When rock-salt YbP is calculated with r2SCAN+D4, the formation energy is -1.47 eV/atom.

As measured, CuGaSe2 (I-42d) has a band gap of 1.65 eV (chalcopyrite, 298 K). We ran BEEF-vdW on chalcopyrite CuGaSe₂ and found that its calculated band gap is 0.00 eV.

Experimentally, CaO (Fm-3m) has a = 4.81 Å (powder, X-ray diffraction). We ran revPBE on rock-salt CaO (space group Fm-3m) and found that its lattice constant a is 4.874 Å.

When SrIn₂As₂ (space group #194) is calculated with revPBE+D3, the formation energy is -0.57 eV/atom.